r²SCAN run on Cs₂AgCl (space group P4/mmm) finished: mean atomic volume = 39 A^3/atom
r2SCAN+D3(BJ) run on I₂Cl (space group C2) (remark: doubtful: it relaxed to a cell whose proportions differ from the given one's by over 8%) finished: mean atomic volume = 38 A^3/atom
GFN1-xTB (tight binding) run on Ga₃P₂As (space group I4̄m2), (001)-plane biaxial strain: -3%, cell clamped out of plane finished: strain energy = 19.98 meV atom⁻¹, half-trace of the in-plane stress tensor (compression negative) = -5.009 GPa
GGA-PBEsol run on SrAuSi₂P₃ (space group P2₁/m) finished: computed band gap Eg = 0.5 eV
r²SCAN run on Cu₂MnI₄ (space group I4̄2m) finished: mean atomic volume = 32 A^3/atom
GGA-PBEsol run on NaBaSb (space group P4/nmm) (remark: without LO-TO splitting) finished: ω_max(Γ) = 178 1/cm
HSE12s+SOC run on CaLaPd₂As₂ (space group P3̄m1), ε = +3.6% along [112̄0], all other strain components zero finished: electronic DOS in a window of about ±0.2 eV centered on the Fermi energy = 0.236 states/eV per atom, strain energy = 14.06 meV atom⁻¹, axial stress under uniaxial loading (tensile positive) = 5.557 GPa
SevenNet-l3i5 (machine-learned potential) run on CaRhNiSi₂ (space group I4̄m2) finished: mean atomic volume = 16 A^3/atom
r²SCAN run on ordered In₀.₄Ga₀.₄Al₀.₂N (space group R3m) finished: hole effective mass (harmonic mean over directions) = 0.384 m_0
HSE run on SrSc₂O₄ (space group Ama2) finished: computed Eg^dir = 5.031 eV
MACE-MPA-0 (machine-learned potential) run on ε-TiO finished: mean atomic volume = 10 A^3/atom [experimental value: TiO (Fm-3m): volume 9.11 Å³/atom (diffraction)]
MACE-MPA-0 (machine-learned potential) run on Ba2ZnCdSn2 (space group C2/m) finished: mean atomic volume = 34 A^3/atom